crystal  space group  experiment  theory  remark  atomic volume [Å³ per atom]
Co₃Pt₂Cu₇  #10  -  EAM (force field)  -  11.7
Cd₅Sn₃S₈  #25  -  DFT (PBEsol)  -  21.1
GaAl₂P₃  #36  -  SevenNet-l3i5 (machine-learned potential)  -  20.8
MgHg₂ZnTe₄  #160  -  DFT (r2SCAN)  -  33.3
ZnInGaSnN4  Pm  -  DFT (r2SCAN)  -  13.5
RhPt₂Zn₃  #123  -  PET-OMat-S (machine-learned potential)  -  14.3
VMo₂O₈  #164  -  vdW-DF2  -  15.9
VRuTe₃  #148  -  HISS  doubtful  24.0
Ir₂Rh₃Pt₂  #2  -  hybrid DFT (HSE06)  -  14.1
ZnPbAsSb  #24  -  vdW-DF2  -  34.2
Ni₂PtAgCu₄  #25  -  hybrid DFT (HSE06)  -  12.7
MnIrSn  #216  volume = 19.69 Å³/atom (diffraction)  TM  -  18.8
Pd₂Cu₄Ag  #8  -  PET-OMat-S (machine-learned potential)  -  13.7
Ca₂Rh₂SnSiN₂  #11  -  PET-OMAD-S (machine-learned potential)  -  17.1
K₂NaTiOF₅  #107  -  DFT (PBEsol)  -  14.4
BeCdSn₂P₄  #82  -  MS2  -  22.4